Computed values

HSE06 run on trigonal AlGaPSb in #156 finished: calculated largest energy gap near the Fermi level = 0.207 eV, calculated highest occupied to lowest unoccupied eigenvalue gap = 0.207 eV
HLE17 run on AlO3Sc perovskite in #62 finished: calculated largest energy gap near the Fermi level = 4.847 eV, calculated highest occupied to lowest unoccupied eigenvalue gap = 4.847 eV
PBEsol run on cubic O3SrTi, Gd substitutional on Ti, substitution level 1/8 (remark: doubtful) finished: calculated largest energy gap near the Fermi level = 1.670 eV [experiment: undoped O3SrTi (cubic perovskite, Pm-3m): band gap 3.3 eV (indirect, approximate)]
r²SCAN+rVV10 run on chalcopyrite CdGeP2 in I-42d, Sc substituting for Cd, 1 in 8 (remark: doubtful: the moment doesn't fit the electron count, so bands are partly filled on this k-mesh) finished: calculated largest energy gap near the Fermi level = 1.164 eV, calculated highest occupied to lowest unoccupied eigenvalue gap = 0.000 eV [experiment: undoped CdGeP2 (chalcopyrite, I-42d): band gap 1.8 eV (298 K)]
rev-vdW-DF2 run on monoclinic InN4Sc2Y in #10 finished: calculated largest energy gap near the Fermi level = 0.781 eV, calculated highest occupied to lowest unoccupied eigenvalue gap = 0.781 eV
HSE06 run on monoclinic Al3Ga5Sb8 in #8 finished: calculated largest energy gap near the Fermi level = 1.034 eV, calculated highest occupied to lowest unoccupied eigenvalue gap = 1.034 eV
PBEsol+D3(BJ) run on monoclinic BaGaS4Sb in #11 finished: calculated largest energy gap near the Fermi level = 1.884 eV, calculated highest occupied to lowest unoccupied eigenvalue gap = 1.884 eV
HISS run on orthorhombic AsIn4P2Sb in #38 finished: calculated largest energy gap near the Fermi level = 0.826 eV, calculated highest occupied to lowest unoccupied eigenvalue gap = 0.826 eV
HISS run on monoclinic As4Ga6PSb in #8 finished: calculated largest energy gap near the Fermi level = 1.158 eV, calculated highest occupied to lowest unoccupied eigenvalue gap = 1.158 eV
DSH run on double perovskite Ca2FeO6Sb (remark: not the ground state) finished: calculated largest energy gap near the Fermi level = 5.351 eV, calculated highest occupied to lowest unoccupied eigenvalue gap = 5.351 eV, largest atomic spin magnetic moment = 4.396 μB
HSE06 run on Cd2SiO4 in Fddd, neutral Cd-on-Si antisite, 28-atom cell finished: calculated largest energy gap near the Fermi level = 1.695 eV, calculated highest occupied to lowest unoccupied eigenvalue gap = 0.732 eV, net magnetic moment of the simulation cell (spin only) = 2 μB, largest atomic spin magnetic moment = 0.405 μB
PBEsol run on Pt3S2Se4, Cl substituting for Se (site 1 of 2) in a sheet, 1 in 12 finished: calculated largest energy gap near the Fermi level = 0.886 eV, calculated highest occupied to lowest unoccupied eigenvalue gap = 0.000 eV
r2SCAN run on dreyerite (BiO4V), Ru substitutional on Bi, substitution level 1/6 finished: calculated largest energy gap near the Fermi level = 1.477 eV, calculated highest occupied to lowest unoccupied eigenvalue gap = 1.477 eV
HSE06 run on Rb2CuF5 in P4/mmm, neutral Rb vacancy, 32-atom cell (remark: doubtful) finished: calculated largest energy gap near the Fermi level = 0.356 eV, calculated highest occupied to lowest unoccupied eigenvalue gap = 0.000 eV, net magnetic moment of the simulation cell (spin only) = 5 μB, largest atomic spin magnetic moment = 0.883 μB
HSE06 run on triclinic Pb3S4Se2Sn3 in #2, Al substitutional on Sn (next to 3 S and 3 Se), substitution level 1/9 (remark: doubtful: the cells may differ in a second way, such as a distortion that only some of them made, so their differences needn't come from the stated change) finished: calculated largest energy gap near the Fermi level = 0.929 eV
DD-r²SCANH run on Mg2Cd4SeTe5 in Pmm2, neutral Te vacancy (site 3 of 5), 24-atom cell finished: calculated largest energy gap near the Fermi level = 2.061 eV, calculated highest occupied to lowest unoccupied eigenvalue gap = 2.061 eV
r2SCAN run on delafossite AlCuO2 in #166, Tl substitutional on Al, substitution level 1/16 finished: calculated largest energy gap near the Fermi level = 1.858 eV, calculated highest occupied to lowest unoccupied eigenvalue gap = 1.858 eV
HSE06 run on monoclinic Ga3In3PSb5 in #8, Cd substitutional on In (next to 1 P and 3 Sb), substitution level 1/9 finished: calculated largest energy gap near the Fermi level = 0.322 eV, calculated highest occupied to lowest unoccupied eigenvalue gap = 0.000 eV
TASK run on triclinic MgPb3Sn2Te6 in #2, neutral vacant Te site (next to 3 Pb and 3 Sn), 36 atoms per supercell finished: calculated largest energy gap near the Fermi level = 0.694 eV, calculated highest occupied to lowest unoccupied eigenvalue gap = 0.694 eV
HSE06 run on monoclinic Al2GaN6Sc3 in #6, neutral N interstitial, 24 atoms per supercell finished: calculated largest energy gap near the Fermi level = 1.039 eV, calculated highest occupied to lowest unoccupied eigenvalue gap = 0.000 eV
HSEsol run on hexagonal O2Si in #182, Fe substitutional on Si, substitution level 1/12 (remark: doubtful) finished: calculated largest energy gap near the Fermi level = 2.801 eV [experiment: undoped O2Si (amorphous): band gap 8.9 eV (approximate)]
BLYP run on monoclinic Ba2O3Zn in #15, Cs substitutional on Ba (site 1 of 2), substitution level 1/8 finished: calculated largest energy gap near the Fermi level = 3.160 eV, calculated highest occupied to lowest unoccupied eigenvalue gap = 0.000 eV
optB88-vdW run on monoclinic AgCs2NbSe4 in #15 finished: calculated largest energy gap near the Fermi level = 1.915 eV, calculated highest occupied to lowest unoccupied eigenvalue gap = 1.915 eV
HSE06 run on chalcopyrite-type CuN2P, Pt substitutional on P, dopant: Pt, 6.25% finished: calculated largest energy gap near the Fermi level = 1.797 eV, calculated highest occupied to lowest unoccupied eigenvalue gap = 0.910 eV, net magnetic moment of the simulation cell (spin only) = 1 μB, largest atomic spin magnetic moment = 0.251 μB
HISS run on TiMnO4 in Cccm, neutral Ti vacancy, 36-atom cell (remark: doubtful: the result may owe much to the strain of another method's geometry) finished: calculated largest energy gap near the Fermi level = 2.449 eV, calculated highest occupied to lowest unoccupied eigenvalue gap = 2.449 eV
PBEsol run on trigonal H6LiNa2Rh in #164, Cd substitutional on Na, substitution level 1/6 finished: calculated largest energy gap near the Fermi level = 2.274 eV, calculated highest occupied to lowest unoccupied eigenvalue gap = 0.000 eV
HISS run on monoclinic Bi2LaLi2Na in #12, K substitutional on Na, substitution level 1/4 finished: calculated largest energy gap near the Fermi level = 0.623 eV, calculated highest occupied to lowest unoccupied eigenvalue gap = 0.623 eV
HSE06 run on scheelite-type CaMoO4 in #88, S substitutional on O, substitution level 1/16 finished: calculated largest energy gap near the Fermi level = 3.522 eV, calculated highest occupied to lowest unoccupied eigenvalue gap = 3.522 eV [experiment: undoped CaMoO4 (I41/a): band gap 4.76 eV (single crystal, optical absorption edge)]
DD-r²SCANH run on tetragonal As3Ga4InP2 in #119, neutral P-on-Ga antisite (next to 4 As), 50 atoms per supercell finished: calculated largest energy gap near the Fermi level = 0.749 eV, calculated highest occupied to lowest unoccupied eigenvalue gap = 0.727 eV
DD-PBE0 run on post-perovskite GeMgO3 in #63, Ni substitutional on Mg, substitution level 1/6 finished: calculated largest energy gap near the Fermi level = 5.378 eV, calculated highest occupied to lowest unoccupied eigenvalue gap = 5.378 eV, net magnetic moment of the simulation cell (spin only) = 2 μB, largest atomic spin magnetic moment = 1.718 μB [experiment: undoped GeMgO3 (Pbca): optical gap 5.68 eV (polycrystal, 295 K, diffuse reflectance)]
rMGGAC run on antifluorite Mg2Si, Zr substitutional on Mg, substitution level 1/32 (remark: doubtful: the moment doesn't fit the electron count, so bands are partly filled on this k-mesh) finished: calculated largest energy gap near the Fermi level = 0.815 eV, calculated highest occupied to lowest unoccupied eigenvalue gap = 0.000 eV [experiment: undoped Mg2Si (Fm-3m): band gap 0.77 eV (extrapolated to 0 K)]
DD-r²SCANH run on KSnF3 in R-3, O substituting for F, 16.7% O (remark: doubtful) finished: calculated largest energy gap near the Fermi level = 4.046 eV